## tetragonal TiAgAl2 (P4/mmm), at p = 4.5 GPa
revPBE results
calculated bandgap: 0.00 eV

## hexagonal WMoS2Se2 (P-6m2), -4.5% biaxial strain parallel to (0001)
HSE06@PBE results
calculated bandgap: 1.25 eV
observed: WMoS2Se2 (alloy, P63/mmc): optical gap = 1.74 eV (nanostructure, UV-Vis absorbance)

## trigonal In2GaAlN4 (P3m1), under uniaxial strain of +2.4% in the [0001] direction
GW (G0W0@PBEsol) results
calculated bandgap: 0.82 eV

## rhombohedral GeTe, +1.5% biaxial strain parallel to (0001)
GW (G0W0@LDA) results
calculated bandgap: 0.58 eV
observed: unstrained GeTe (R3m): optical gap = 0.5 eV

## B1 BaS
WC results
calculated bandgap: 1.97 eV
observed: band gap = 3.78 eV (rock salt, indirect)

## orthorhombic Ta2WC3 (Immm)
GGA-PBEsol results
calculated bandgap: 0.00 eV

## Mg3PbF8 (Pm-3m)
rSCAN results
calculated bandgap: 4.61 eV

## hexagonal LaH2F (P6/mmm), under uniaxial strain of -3% in the [11-20] direction
GGA-PBEsol results
calculated bandgap: 2.29 eV

## trigonal Mo2SSeTe2 (P3m1), +1% biaxial strain parallel to (0001)
PBE0 results
remark: doubtful
calculated bandgap: 1.03 eV

## monoclinic BiNbBr8 (C2/m)
HSE03 results
calculated bandgap: 0.68 eV

## trigonal ScCu2InO4 (P-3m1), +2% [1-100] uniaxial strain, lateral dimensions fixed
HSE results
calculated bandgap: 1.88 eV

## cubic CsKO (F-43m), +1.6% biaxial strain parallel to (111)
PBE0 results
calculated bandgap: 3.85 eV

## monoclinic SrSO3 (P2_1/m)
r²SCAN results
calculated bandgap: 4.93 eV

## tetragonal ordered ZnSe0.5Te0.5 (P-4m2), biaxially strained by +1% in the (100) plane, cell otherwise fixed
RPBE results
calculated bandgap: 0.81 eV
observed: unstrained ZnSe0.5Te0.5 (alloy, F-43m): band gap = 2.3 eV

## TaVSe5 (Pm), -1% biaxial strain in the (001) plane
HSE03 results
calculated bandgap: 0.59 eV

## In3Ga5Se8, sheet, -2% biaxial strain in its plane
HSE06@PBE results
calculated bandgap: 2.92 eV

## rhombohedral ordered Ga0.5Al1.5O3 (R32), ordered R32 structure with 50% unlike-atom pairs
HSE06@PBE results
calculated bandgap: 6.35 eV
observed: Ga0.5Al1.5O3 (alloy, R-3c): band gap = 7.88 eV (film, XPS energy-loss onset)

## MgSeO4 (Cmcm)
r2SCAN0 results
calculated bandgap: 6.21 eV

## NaCl-type LiH, under uniaxial strain of +3% in the [110] direction
HSE06@PBE results
calculated bandgap: 3.80 eV

## ferroelectric orthorhombic HfO2, biaxially strained by -3.6% in the (001) plane, cell otherwise fixed
HSE06@PBE results
calculated bandgap: 6.27 eV
observed: unstrained HfO2 (phase not stated): band gap = 5.65 eV (indirect)

## Ta2NbVO10 (Pm), +1.5% uniaxial strain along [001], other dimensions held
HSEsol results
calculated bandgap: 2.89 eV

## tetragonal K2SrH2Br2 (P4/mmm)
rSCAN results
calculated bandgap: 3.35 eV

## tetragonal NbSi2C3 (I-4m2), under uniaxial strain of -2% in the [001] direction
r²SCAN results
calculated bandgap: 0.00 eV

## Sr2GaSbO6 (Fm-3m), -1% biaxial strain in the (110) plane
HSE06@PBE results
calculated bandgap: 2.96 eV
observed: unstrained Sr2GaSbO6 (B-site ordered tetragonal double perovskite, I4/m): band gap = 3.83 eV (powder, 300 K, diffuse reflectance)

## cubic CsRbZrCl6 (F-43m), under uniaxial strain of -1.6% in the [110] direction
HSE06@PBE results
calculated bandgap: 5.33 eV

## trigonal WMoSe3Te (P3m1)
r²SCAN results
calculated bandgap: 0.45 eV

## HfZrO4 (Cmmm)
PBE0@PBE results
calculated bandgap: 6.40 eV

## K2NiF4-type Ca2SiO4, biaxially strained by +2% in the (110) plane, cell otherwise fixed
DFT-LDA results
calculated bandgap: 4.16 eV

## trigonal Na5LiF6 (P-3m1)
HSE06@PBE results
calculated bandgap: 8.35 eV

## rhombohedral ordered Sc0.8Al0.2N (R-3m), under +1.8% shear between [11-20] and [0001]
GGA-PBEsol results
calculated bandgap: 0.00 eV

## tetragonal Cu2Mn2AsBi (P4mm)
PW91 results
calculated bandgap: 0.00 eV

## orthorhombic Ba3Al2In2 (Immm)
GGA-PBEsol results
calculated bandgap: 0.00 eV